DFT results

compound & space group & system & experiment & theory & remark & enthalpy of formation [eV atom⁻¹] \\
\hline
Ir2In2B & Immm & - & - & DFT (LDA) & - & -0.23 \\
RaSr2Se3 & P-3m1 & - & - & rev-vdW-DF2 & doubtful: it includes the strain energy of another functional's geometry & -2.06 \\
LiCuAl2O4 & R-3m & 2 + 2 superlattice & - & MACE-MPA-0 (machine-learned potential) & - & -2.41 \\
Cu4Sn2S2Te3Se & P1 & - & - & DFT (LDA) & doubtful: it includes the strain energy of another functional's geometry & -0.11 \\
Zr2TiGeO8 & Imm2 & - & - & DFT-r2SCAN & - & -3.12 \\
AuInS2 & P42/m & - & - & DFT-PBEsol & - & -0.33 \\
Pt5Al3 & Cmmm & - & Pt5Al3 (Pbam): formation enthalpy = -704 kJ/mol (quoted from the de Boer and Pretorius compilations) & DFT-PBEsol & - & -0.92 \\
MgCdZn2S4 & R3m & - & - & r2SCAN+D3(BJ) & - & -1.13 \\
Ta5Pt & Cmmm & - & - & rev-vdW-DF2 & doubtful: it includes the strain energy of another functional's geometry & -0.23 \\
BeZnGe2P2As2 & P1 & - & - & DFT-HSE06 & - & -0.27 \\
LaTi2PdAu & I4mm & - & - & DFT (LDA) & - & -0.38 \\
In3AlN3P & P3m1 & - & - & DFT-r2SCAN & - & -0.26 \\
W3TiSe4Te4 & Pmm2 & - & - & DFT-PBEsol & doubtful: it includes the strain energy of another functional's geometry & -0.43 \\
BaZn3In & I4mm & - & - & DFT (LDA) & - & -0.17 \\
Zr3PbO8 & C222 & - & - & revTPSS & doubtful: it includes the strain energy of another functional's geometry & -2.75 \\
Ta2HfAsP2 & Amm2 & - & - & optB88-vdW & doubtful: it includes the strain energy of another functional's geometry & -0.83 \\
Sc3InO & Pm-3m & - & - & DFT-PBEsol & - & -1.59 \\
SnPtS3Se & Cm & - & - & DFT (LDA) & doubtful: it includes the strain energy of another functional's geometry & -0.48 \\
Cu2ZnCl4 & P-42m & - & - & DFT-HSE06 & - & -0.91 \\
FeMo2Mn & F-43m & - & - & DFT-HSE06 & doubtful & 0.39 \\
GaAlBP3 & P3m1 & - & - & rSCAN & - & -0.34 \\
SbAlSe3 & R3m & - & - & MACE-MPA-0+D3(BJ) (machine-learned potential) & - & -0.55 \\
MgZr4Cu & P4/mmm & - & - & DFT-HSE06 & - & -0.06 \\
In2GaAlSb3P & Cm & - & - & DFT-HSE06 & - & -0.26 \\